DFT results

Calculations on Ta6RhSe2 [I4/mmm] with r2SCAN+rVV10 yield a volume per atom of 18.2 Å3/atom. Calculations on HfTaB$_2$C [R$\bar{3}$m] with r2SCAN yield a volume per atom of 10.3 Å3/atom. Calculations on YSF [P213] with r2SCAN yield a volume per atom of 18.9 Å3/atom. In the lab, YSF (P63/mmc) shows a volume of 19.88 Å³/atom (diffraction). With r2SCAN+U, we obtain for LiMnFeO$_4$ [P4$_1$22] a volume per atom of 10.1 Å3/atom. With r2SCAN+rVV10, we obtain for Cs2CaF4 [I4/mmm] a volume per atom of 20.9 Å3/atom. Calculations on Sc$_2$Ti$_3$Si$_4$ [P4$_1$2$_1$2] with r2SCAN yield a volume per atom of 16.4 Å3/atom. With rev-vdW-DF2, we obtain for SnTe [Pnma] a volume per atom of 32.2 Å3/atom. Experiment gives SnTe (Fm-3m) a volume of 31.55 Å³/atom (diffraction). Calculations on PrPt$_3$ [Pm$\bar{3}$m] with r2SCAN yield a volume per atom of 18.5 Å3/atom.